Computed values

formula, symmetry, case, functional, result, observed
UPtGa, P6̄2m, -, GGA-PBEsol, density of states within about 0.4 eV of the Fermi energy 1.817 states/eV per atom; spin polarization P close to the Fermi level 67.89 %; largest local spin magnetic moment μ_spin 1.770 μB, -
AgGaS2, Fdd2, -, HSE, mean atomic volume 21.7 Å³ per atom, AgGaS2 (I-42d): volume = 21.30 Å³/atom (diffraction)
(010) Rb₃LuF₆ surface, C2/m, thickness t = 13.1 Å, HISS, theoretical lowest direct bandgap 8.215 eV, -
(100) BaSrZr₂O₆ surface, I4̄2m, thickness t = 8.7 Å, MACE-MPA-0 (machine-learned potential), surface energy σ 1.03 J/m², -
LaAgMoWO₈, I4̄, -, PET-OMat-S (machine-learned potential), mean atomic volume 14.6 Å³ per atom, -
(001) RhPtPd₄ surface, C2/m, thickness t = 12.6 Å, HSE, density of states within about 0.2 eV of the Fermi energy 1.193 states/eV per atom, -
ZrNbN, P4/nmm, "(110) surface, 9.3 Å film", HSE12s, density of states within about 0.2 eV of the Fermi energy 0.425 states/eV per atom, -
Ba₄Cu₃, C2/m, -, r²SCAN, ρ_calc 4.605 g/cm3; mean nearest-neighbour (NN) spacing 2.856 Å; cell length a 15.20 Å; b lattice parameter 4.944 Å; c 8.310 Å; cell angle beta (conventional cell) 121.3 deg, -
Ta₂W₂S₇Te, P3m1, "aluminum dopant on a tungsten site (next to 3 S and 3 Te), sublattice concentration 1/8", rVV10, energy of substitution 1.58 eV, -
SrRh₄Ga₆, P6̄m2, "neutral interstitial hydrogen, 33-atom simulation cell, with respect to the elemental phases", r²SCAN, ΔE_f -0.06 eV, -
NbWRuCo₅, Pmm2, "neutral cobalt vacancy defect (site 2 of 5), 32-atom host supercell", SOGGA11, density of states within about 0.4 eV of the Fermi energy 1.031 states/eV per atom, -
Ba2ScAuO6, Fm-3m, "F substituting for O, 1 in 24", HSE, theoretical widest gap in the density of states around E_F 1.772 eV; theoretical E_LUMO − E_HOMO 1.772 eV; cell spin magnetic moment 1 μB; largest local spin magnetic moment μ_spin 0.403 μB, -
LaAuO, P4/nmm, "(101) surface, 3.5 Å film", HSE, electron affinity 2.18 eV, -
MgCu₂O₄, Imma, "neutral oxygen vacancy defect (next to 3 Cu and 1 Mg), 28-atom host supercell", HISS, cell spin magnetic moment 6 μB; largest local spin magnetic moment μ_spin 1.008 μB, -
TiCo, -, "(001) slab, ~8 Å thick, outermost Co replaced by Ir", BEEF-vdW, density of states within about 0.2 eV of the Fermi energy 0.717 states/eV per atom, -
SrRuFeGe2, I-4m2, "(100) surface, 8.2 Å film", GGA-PBEsol, theoretical band gap 0.00 eV, -